First-principles data

r2SCAN meta-GGA gives KTiON (Pbca, orthorhombic) a mass density of 2.96 g/cm3 and an E_coh per atom of 5.29 eV per atom.

learned potential, on a structure that it relaxed and DFT didn't gives the (0 1 0) surface of Zr2TiGe6 (Cmcm, orthorhombic) (slab: large) a ΔE_H* (MLFF energy and relaxation, not DFT-relaxed) of 0.11 eV, an OH adsorption energy E_ads by machine-learned force field (MLFF-optimised geometry, not re-optimised with DFT) of -0.17 eV and an E_ads(H) − E_ads(OH) (ML potential energies and geometry, not DFT-relaxed) of 0.28 eV.

r²SCAN, against HSE06's band edges gives hydrogen at an interstitial site in Ba2As7I (P2_13, cubic) a donor level below the CBM of 0.98 eV, an acceptor level above the VBM of 1.29 eV and a trap depth of the deepest defect level, relative to the nearest band edge of 0.98 eV.

r2SCAN meta-GGA predicts that the (1 1 1) surface of Pd3Ge (Pnma, orthorhombic) has an E_vac − EF of 4.61 eV.

r2SCAN meta-GGA predicts that Ca6Sc2O9 (P-31m, trigonal) has a mass density of 3.43 g/cm3, a formation energy with respect to competing phases of 82 meV per atom and an E_coh per atom of 6.04 eV per atom.

r2SCAN meta-GGA predicts that Ba3LaCu4OSe4F3 (P-1, triclinic) has a K0 of 62 GPa.

r2SCAN meta-GGA predicts that a neutral zinc-site vacancy in Hg2CdZnS4 (I-42m, tetragonal) has a ΔM_tot per vacancy of 0.00 Bohr magnetons.

r2SCAN meta-GGA gives Be2B2O5 (Fdd2, orthorhombic) a mass density of 2.74 g/cm3, a formation energy with respect to competing phases of 99 meV per atom and an E_coh per atom of 6.46 eV per atom.

r²SCAN+U+rVV10 gives TlNi2GeO3(AsO4) (R-3, rhombohedral) an E_f of -1.47 eV per atom.

r²SCAN+rVV10 gives Rh3Pt2Ge (P3m1, trigonal) a net spin moment of 0.00 μ_B/atom.

Measurements on AgVO3 (C2/c) find a highest zone-centre phonon of 930 cm⁻¹ (powder, ATR-FTIR). r²SCAN+U, harmonic predicts that alpha-AgVO3 (C2/c) has a lowest q = 0 optical phonon wavenumber at the r2SCAN+U level (negative for an unstable mode) of 37 cm^-1, a r2SCAN+U maximum zone-center phonon frequency without the nonanalytic correction of 911 cm^-1, a lowest vibrational frequency among modes that double the unit cell (r2SCAN with Hubbard U, negative for an unstable mode) of 22 cm^-1, a lowest phonon frequency ω_min in r2SCAN+U (negative if imaginary, otherwise set to 0) of 0 cm^-1, a highest r2SCAN+U phonon frequency of 947 cm^-1 and a centroid of the r2SCAN+U phonon DOS of 338 cm^-1.

r2SCAN meta-GGA gives the (1 1 0) surface of lithium ditellurite (Pbcn, orthorhombic) an E_surf of 0.19 J/m2.

r²SCAN+rVV10 predicts that MgGa2O4 (P-3m1) has an E_f of -2.33 eV per atom.

r²SCAN+rVV10 predicts that BiScO4 (P-1) has a mass density of 6.99 g/cm3, a formation energy with respect to competing phases of 23 meV per atom and an E_coh per atom of 5.23 eV per atom.

r2SCAN meta-GGA predicts that the (11-20) surface of La3AsSe3 (R3c, rhombohedral) has an E_surf of 0.77 J/m2.

r2SCAN meta-GGA gives Ti4Ir2N3 (P-3m1, trigonal) a modulus of elasticity in shear of 146 GPa and a Young's modulus of 373 GPa.